Calculated properties

PBEsol gives Ca2ZrSnO6 (space group Amm2, No. 38) (remark: doubtful) a reciprocal of the direction-averaged inverse hole effective mass of 1.633 m₀.

r2SCAN predicts that Au2SiP2 (space group Cmcm, No. 63) (at 4.5 GPa) has a DOS near EF (about ±0.2 eV) of 0.310 states/eV per atom.

SCAN gives Li3Ru3PdO8 (space group R-3m) (remark: doubtful: the run may have ended in a false, metastable or unconverged electronic or spin state) a magnetization M of 0.00 μ_B/atom.

SevenNet-0 (machine-learned potential) gives Pb2SnNbO6 (space group P4/mmm, No. 123) a mean atomic volume of 14.1 Å^3/atom.

PBE+rVV10L predicts that HfTe2 (space group P-3m1, No. 164) (-2% biaxial strain parallel to (0001)) has a DOS near EF (about ±0.2 eV) of 0.306 states/eV per atom, a ⟨vF⟩ of 5.376 10⁵ m/s, an energy relative to the unstrained structure of 5.985 meV per atom and an avg. in-plane stress (+ = tension) of -1.657 GPa.

LDA gives HfTi3N4 (space group Pm-3m, No. 221) a formation energy from the elements of -2.38 eV/atom.

BLYP gives CaZrAs2 (space group R-3m, No. 166) a DOS near EF (about ±0.2 eV) of 0.146 states/eV per atom.

PBE gives Ni4InGe (space group P-6m2, No. 187) a crystallographic density Dx of 8.947 g/cc, an average nearest-neighbor distance ⟨dNN⟩ of 2.445 Å, a cell parameter a of 4.183 Å, a c-axis lattice parameter of 5.170 Å and a Ni-site bond distance averaged over the first neighbor shell of 2.613 Å.

LDA gives HfTiN (space group Pmn2_1, No. 31) (under uniaxial strain of +1.6% in the [010] direction) a calculated E_gap of 0.00 eV.

PBEsol gives PbSnMgS3 (space group I4mm) a mean atomic volume of 22.9 Å^3/atom.

PET-OMat-S (machine-learned potential) predicts that AgCuO (space group Cmcm) (+3% biaxial strain in the (100) plane, other dimensions held) has an energy relative to the unstrained structure of 7.703 meV per atom and an avg. in-plane stress (+ = tension) of 2.502 GPa.

LDA gives Cs2NaAlF6 (space group Fm-3m, No. 225) (remark: doubtful) a reciprocal of the direction-averaged inverse hole effective mass of 2.938 m₀.

SevenNet-l3i5 (machine-learned potential) predicts that TiO2(B) (space group C2/m, No. 12) (-1.5% biaxial strain parallel to (001)) has an energy relative to the unstrained structure of 5.554 meV per atom and an avg. in-plane stress (+ = tension) of -4.898 GPa.

HSE06@PBE predicts that SnSi5C6 (space group C2, No. 5) (at 15 GPa) has a calculated E_gap of 2.28 eV.

PBE predicts that Ti2RuFe (space group P4/mmm) has a ⟨vF⟩ of 3.528 10⁵ m/s.

PBEsol predicts that B2AsSb (space group R3m) (+1% uniaxial strain along [0001]) has an average transverse strain of -0.123 %.

PBEsol gives HfTiSnSiO8 (space group I-4m2, No. 119) (at 4 GPa) an electron effective mass of 2.10 m₀.

PBEsol gives CaPbSn2O6 (space group P4/mmm) (on the lattice of CaPbTi2O6) an average nearest-neighbor distance ⟨dNN⟩ of 2.094 Å and a ⟨d⟩ from the Sn site to its 6 NNs of 1.942 Å.

PBEsol gives LiIn (space group Pm-3m) (on the lattice of LiPb) a DOS near EF (about ±0.2 eV) of 0.372 states/eV per atom and a ⟨vF⟩ of 11.57 10⁵ m/s.

GFN1-xTB (tight binding) gives Rh (space group Fm-3m) (at 6 GPa) a mean atomic volume of 13.8 Å^3/atom. In the lab, Rh (Fm-3m) at ambient pressure shows a volume of 13.75 Å³/atom (diffraction).

PBE predicts that CuCo2S4 (space group Fd-3m) (at 10 GPa) has a calculated E_gap of 0.00 eV. In the lab, CuCo2S4 (Fd-3m) at ambient pressure shows a band gap of 0 eV (a metal, no gap).

MACE-MPA-0+D3(BJ) (machine-learned potential) predicts that NaLiS2 (space group P-6m2) has a mean atomic volume of 18.4 Å^3/atom.

PBEsol gives Zn2ZrTiO6 (space group C2/m, No. 12) (+2% biaxial strain parallel to (001)) a reciprocal of the direction-averaged inverse hole effective mass of 1.897 m₀.

PBE predicts that CoPd (space group P3m1, No. 156) (+2% biaxial strain parallel to (11-20)) has a calculated E_gap of 0.00 eV. As measured, unstrained Pd0.5Co0.5 (alloy) has a band gap of 0 eV (metallic, no gap).

PBE+D3(BJ) predicts that β-BiI (under uniaxial strain of +1% in the [100] direction) has a distance from Bi to its farthest first-shell neighbor of 3.127 Å and an average transverse strain of -0.325 %.

r2SCAN gives K2IBr (space group P4/mmm, No. 123) an electron effective mass of 0.37 m₀.

B3LYP gives HfZrO4 (space group P-4m2, No. 115) (under uniaxial strain of -0.5% in the [001] direction) a calculated direct band gap of 6.270 eV.

PBE gives Al2V3Mo3 (space group Pmm2, No. 25) a mean atomic volume of 14.8 Å^3/atom.

PBEsol gives SnGe3Si2P8 (space group Pm, No. 6) a formation energy from the elements of 0.13 eV/atom.

PBE predicts that Li6NAs (space group P-6m2, No. 187) has a calculated E_gap of 0.36 eV.

PET-MAD-S 1.6 (machine-learned potential) gives TiVZn6 (space group P4/mmm, No. 123) a formation energy from the elements of -0.17 eV/atom.

PBE gives R8 Si (space group R-3) (at 2.5 GPa) a softest optical mode frequency at q = 0 (negative if unstable) of 123.4 cm-1.